DFT results

Crystal; Space group; System; Functional; Remark; Net moment [μB per atom]; measured
orthorhombic FePtNi6; Pmm2; +1.5% (001) biaxial strain; DFT-LDA; -; 0.85; -
L12 Ni3Pt; Pm-3m; -; GGA-PBE; -; 0.62; saturation moment per atom 0.415 μB (Cu3Au type, 0 K, ordered state)
hexagonal BaVS3; P63/mmc; -; r²SCAN; -; 0.18; -
tetragonal Sr2IrSnO6; P4/mmm; -; GGA-PBEsol; -; 0.05; -
tetragonal RuWO5; I4mm; under +0.75% shear between [100] and [001]; GGA-PBE; -; 0.00; -
Ca2FeMoSb4; P-4m2; at 6 GPa; GGA-PBE; -; 0.31; -
monoclinic RuCoNi; C2/m; -; GGA-PBEsol; doubtful: two programs disagree under PBEsol; 0.57; -
orthorhombic Hf2WTiO8; Cmm2; -2.4% axial strain in the [001] direction; optB88-vdW; -; 0.16; -
monoclinic FeCoNi; P2/m; +1.6% axial strain in the [001] direction; GGA-PBEsol; -; 1.67; unstrained Fe0.3333Co0.3333Ni0.3333 (alloy, Fm-3m): saturation moment per atom 1.7 μB (5 K, SQUID magnetometry)
rhombohedral CoAg; R-3m; -; GGA-PBE; -; 0.87; -
monoclinic Li5VSi2O8; C2; -; r²SCAN; -; 0.12; -
hexagonal Li3Ca2Ni; P63/mmc; -; GGA-PBE; -; 0.00; -
Bh CoPt; P-6m2; -; GGA-PBEsol; -; 1.11; CoPt (L1_0, P4/mmm): saturation moment per atom 0.95 μB (sample only partially ordered, neutron diffraction)
IrMnSb; F-43m; on the lattice of NiMnSb; GGA-PBEsol; -; 1.00; unstrained IrMnSb (C1_b half-Heusler, F-43m): saturation moment per atom 1.27 μB
hexagonal Mo3VS8; P-6m2; -; GGA-PBE; -; 0.06; -
rhombohedral ThCo3; R-3m; -; optB88-vdW; -; 0.10; -
L12 Fe3Ga; Pm-3m; spins alternating (111) planes; DFT-LDA; -; 0.00; -
hexagonal Mn2P; P-62m; -; GGA-PBE; -; 1.12; -
Cr4S3OBr4; -; sheet; PBE+U; -; 1.00; -
orthorhombic NaV2O5; Pmmn; -; HSE03; doubtful: a reported test of magnetic order or of stability may not show what is said of it; 0.12; -
cubic MnFeCoAl; F-43m; -; GGA-PBE; -; 0.76; saturation moment per atom 0.775 μB (5 K, SQUID magnetometry)
hexagonal Co3N; -; -; GGA-PBE; -; 0.73; -
hexagonal FeS; P-62c; -; rev-vdW-DF2; -; 0.33; -
tetragonal YNiF6; P42/mcm; -; r²SCAN; -; 0.38; -
spinel GeFe2O4; -; +1.5% (111) biaxial strain; GGA-PBEsol; -; 1.14; -
trigonal ReTe2; P-3m1; -; GGA-PBEsol; -; 0.36; -
MnFeTi4O8; F-43m; -1% biaxial strain in the (001) plane; GGA-PBEsol; -; 0.48; -
NbV3O8; Cm; -; HSE03; -; 0.33; -
orthorhombic Sb2TiScO6; Pmm2; -; RPBE; -; 0.06; -
orthorhombic Co5CuSn2; Pmm2; -; DFT-LDA; -; 0.55; -
Mg16NiAl12; R3m; -; GGA-PBE; -; 0.00; -
orthorhombic FeMnPdNi; Pmmm; -; GGA-PBEsol; -; 1.91; -